Simulation summary

Within r²SCAN+rVV10, LaYCu2Sb4 (space group P4mm) (+2.4% uniaxial strain along [100]) is found to have a density of states within about 0.2 eV of the Fermi level of 0.323 states/eV per atom.
GaSe (space group No. 194) was studied in PBE+D3(BJ), where its density of states within about 0.2 eV of the Fermi level equals 0.280 states/eV per atom and its mean Fermi velocity equals 8.751 10⁵ m/s.
Within GGA-PBE, WVS4 (space group No. 187) is found to have a density of states within about 0.2 eV of the Fermi level of 0.310 states/eV per atom, a spin polarisation near the Fermi level of -37.18 % and a largest spin moment on one atom of 0.650 μB.
Within DFT-LDA, GeSSe (space group No. 11) is found to have a density of states within about 0.2 eV of the Fermi level of 0.130 states/eV per atom.
ordered Sn0.5Ge0.25Si0.25 (space group No. 25) ((100)-plane biaxial strain: +0.75%) was studied in revPBE+D3(BJ), where its density of states within about 0.2 eV of the Fermi level equals 0.054 states/eV per atom.
Within GGA-PBE, PtPdCo2 (space group No. 47) is found to have a density of states within about 0.2 eV of the Fermi level of 1.205 states/eV per atom, a mean Fermi velocity of 2.930 10⁵ m/s, a spin polarisation near the Fermi level of -70.77 % and a largest spin moment on one atom of 1.911 μB.
Within GGA-PBEsol, Ta2NbCrN4 (space group No. 156) ((0001)-plane biaxial strain: +3.6%) (remark: doubtful) is found to have a density of states within about 0.2 eV of the Fermi level of 0.498 states/eV per atom.
FeB-type TiSi (space group Pnma) was studied in r2SCAN meta-GGA, where its density of states within about 0.2 eV of the Fermi level equals 0.277 states/eV per atom, its shear modulus (Hill average) equals 106.7 GPa, its Young's modulus (Hill average) equals 260.4 GPa, its Poisson's ratio (Hill average) equals 0.220, its longitudinal speed of sound in a polycrystal equals 8.341 km/s and its transverse speed of sound in a polycrystal equals 4.997 km/s. Experiment gives it a Young's modulus of 214.84 GPa.
TiMoN2 (space group No. 187) (constrained to the ZrMoN2 lattice) was studied in TPSS, where its density of states within about 0.2 eV of the Fermi level equals 0.505 states/eV per atom and its mean Fermi velocity equals 3.499 10⁵ m/s.
Within GGA-PBE, TlSe (space group No. 194) (+1% biaxial strain parallel to (0001), zero out-of-plane strain) is found to have a density of states within about 0.2 eV of the Fermi level of 0.560 states/eV per atom, a mean Fermi velocity of 5.289 10⁵ m/s, an energy relative to the unstrained cell of 1.336 meV/atom and a mean in-plane stress, positive in tension of 0.573 GPa.
Within GGA-PBE, BiTaSe4 (space group No. 65) is found to have a density of states within about 0.2 eV of the Fermi level of 0.219 states/eV per atom.
Co2PtCu4 (space group R3m) (-3.6% biaxial strain in the (0001) plane) was studied in GGA-PBEsol, where its density of states within about 0.2 eV of the Fermi level equals 0.736 states/eV per atom, its spin polarisation near the Fermi level equals -55.61 %, its largest spin moment on one atom equals 1.679 μB, its energy relative to the unstrained cell equals 44.57 meV/atom and its mean in-plane stress, positive in tension equals -17.96 GPa.
Hf2ZrSe3Te3 (space group No. 156) ((0001)-plane biaxial strain: +0.5%) was studied in r²SCAN+rVV10, where its density of states within about 0.2 eV of the Fermi level equals 0.143 states/eV per atom.
δ-WN (applied [11-20]–[0001] shear of +1.8%) was studied in GGA-PBEsol, where its density of states within about 0.2 eV of the Fermi level equals 0.496 states/eV per atom, its mean Fermi velocity equals 7.227 10⁵ m/s, its energy relative to the unstrained cell equals 1.272 meV/atom and its shear stress equals 2.244 GPa.
Within r2SCAN meta-GGA, NiAs-type MoN ((11-20)-plane biaxial strain: +0.75%) is found to have a density of states within about 0.2 eV of the Fermi level of 0.469 states/eV per atom, a mean Fermi velocity of 6.991 10⁵ m/s, an energy relative to the unstrained cell of 2.558 meV/atom and a mean in-plane stress, positive in tension of 5.555 GPa.
Within vdW-DF, ordered PtPdGe0.5Si1.5 (space group No. 6) ((001)-plane biaxial strain: +1%) is found to have a density of states within about 0.2 eV of the Fermi level of 0.272 states/eV per atom.
cubic perovskite SrNbO3 ((110)-plane biaxial strain: -0.75%) was studied in GGA-PBEsol, where its density of states within about 0.2 eV of the Fermi level equals 0.232 states/eV per atom, its energy relative to the unstrained cell equals 1.484 meV/atom and its mean in-plane stress, positive in tension equals -2.363 GPa.
Within GGA-PBE, TaWCSi (space group No. 160) (constrained to the TaNbCSi lattice) is found to have a density of states within about 0.2 eV of the Fermi level of 0.734 states/eV per atom and a mean Fermi velocity of 4.059 10⁵ m/s.
Within PW91, Ni4GeSi3 (space group Pm) (-1% uniaxial strain along [010]) is found to have a density of states within about 0.2 eV of the Fermi level of 0.316 states/eV per atom.
Within revPBE, Pt2Ir2GeSi3 (space group Pm) is found to have a density of states within about 0.2 eV of the Fermi level of 0.149 states/eV per atom.
CsCl-type PdIn (under uniaxial strain of -2% in the [110] direction) was studied in DFT-LDA, where its density of states within about 0.2 eV of the Fermi level equals 0.355 states/eV per atom and its mean Fermi velocity equals 10.23 10⁵ m/s.
Within PBE+D3(BJ), PdSTe (space group P3m1) (on the lattice of HfSTe) is found to have a density of states within about 0.2 eV of the Fermi level of 0.343 states/eV per atom, a mean Fermi velocity of 2.764 10⁵ m/s, a Drude plasma energy (mean over directions) of 1.542 eV, a Drude plasma energy (in the basal plane) of 1.519 eV, a Drude plasma energy (along c) of 1.586 eV and a resistivity times mean free path, ρλ (mean over directions) of 59.45 10⁻¹⁶ Ω m².
cubic SrRuO3 (P = 5 GPa) was studied in GGA-PBE, where its density of states within about 0.2 eV of the Fermi level equals 0.554 states/eV per atom, its spin polarisation near the Fermi level equals 4.42 % and its largest spin moment on one atom equals 0.858 μB. When SrRuO3 (Pnma) is measured, the ordered moment is 1.4 μB (for Ru, at a low temperature, by neutron diffraction, on a powder).
Within GGA-PBEsol, TaTi3Si4 (space group No. 47) is found to have a density of states within about 0.2 eV of the Fermi level of 0.580 states/eV per atom.